Simulation summary

Measurements on PoY (Fm-3m) find a volume of 30.53 Å³/atom (diffraction). We ran rev-vdW-DF2 on PoY [Fm-3m] and found that its V/N is 32 Å³ per atom.
When ordered Co2FeSi0.75Ge0.25 [P4/mmm] is calculated with PBEsol, the V/N is 11 Å³ per atom.
We ran PBEsol on InSb2Se [P-1] and found that its V/N is 31 Å³ per atom.
When Al8AsN4P3 [Cm] is calculated with r2SCAN, the V/N is 15 Å³ per atom.